How well do first-principles methods describe C4H7N9 (P21/c)?

Volume
- experiment: 9.83 Å³/atom (200 K, diffraction)
- calculated, r²SCAN+rVV10: 9.24 Å³/atom